DFT results

| crystal | symmetry | case | theory | remark | result | experiment |
|---|---|---|---|---|---|---|
| Zn$_{3}$HgCd$_{2}$Se$_{6}$ | #156 | in the Cd$_{2}$HgZn$_{3}$S$_{6}$ lattice | DFT-HSE06 | - | theoretical energy band gap 1.6 eV | - |
| CoMo$_{2}$Ta$_{3}$ | #123 | - | EAM (force field) | - | V/N 16 Å³ per atom | - |
| MgZn2O3 | P3m1 | +3% biaxial strain in the (0001) plane | DFT (LDA) | - | V/N 12 Å³ per atom | - |
| Ni$_{2}$LuB$_{2}$C | #139 | uniaxially strained by +1.5% along [001] | DFT-r2SCAN | - | a-axis length 3.424 Å; unit-cell parameter c 10.73 Å; volumetric mass density 8.609 g/cc; mean nearest-neighbour distance 1.845 Å; minimum first-shell coordination distance d$_{min}$ of Lu 2.421 Å; maximum first-shell Lu–neighbour separation r$_{max}$ 2.421 Å | unstrained Ni2LuB2C (I4/mmm): a = 3.464, c = 10.631 Å (diffraction) |
| CuRuMo | #107 | - | DFT-r2SCAN | - | DOS within ~0.2 eV of E$_{F}$ 0.884 states/eV per atom; mean Fermi velocity ⟨v$_{F}$⟩ 2.589 10⁵ m/s; orientationally averaged unscreened plasma frequency 3.829 eV; unscreened plasma energy in the basal plane 3.987 eV; Drude plasma frequency for light polarized along c 3.489 eV; direction-averaged ρλ 10.86 10⁻¹⁶ Ω m² | - |
| AuAlBa$_{2}$ | #156 | in the Ba$_{2}$MgAu lattice | SG4 | - | DOS within ~0.2 eV of E$_{F}$ 1.187 states/eV per atom; mean Fermi velocity ⟨v$_{F}$⟩ 2.543 10⁵ m/s; orientationally averaged unscreened plasma frequency 2.440 eV; unscreened plasma energy in the basal plane 2.576 eV; Drude plasma frequency for light polarized along c 2.144 eV; direction-averaged ρλ 25.02 10⁻¹⁶ Ω m² | - |
| 27R-SiC | R3m | +2% uniaxial strain along [0001] | r²SCAN+D3(BJ) | - | mean high-frequency relative permittivity 6.675; directionally averaged long-wavelength refractive index 2.584; birefringence (n$_{e}$ − n$_{o}$) 0.078 | unstrained SiC (6H, P63mc): refractive index 2.655; unstrained SiC (phase not stated): electronic permittivity 6.7 (table mostly at 300 K), size of the birefringence 0.043 (single crystal, at 589 nm) |
| YSc$_{4}$N$_{5}$ | #71 | - | DFT-r2SCAN | - | bulk modulus K 200 GPa | - |
| Sc$_{2}$RbBr$_{7}$ | #65 | - | DFT-r2SCAN | - | lowest zone-center optical phonon frequency (negative if imaginary) 33.88 cm⁻¹; mean high-frequency relative permittivity 4.067; directionally averaged long-wavelength refractive index 2.017 | - |
| PtHf$_{3}$S$_{3}$Se$_{5}$ | #156 | biaxial ε$_{∥}$ = +1%, (0001) plane | r²SCAN+rVV10 | without LO-TO splitting | highest optical phonon frequency at Γ 316 cm⁻¹ | - |
| D022 Pt$_{3}$V | - | uniaxially strained by +1.5% along [110] | DFT-HSE06 | - | V/N 15 Å³ per atom | unstrained Pt3V (I4/mmm): volume 14.58 Å³/atom (diffraction) |
| 1T-HfS$_{2}$ | #164 | at a pressure of 6 GPa | DFT (LDA) | - | theoretical E$_{g}$ (direct) 1.366 eV | - |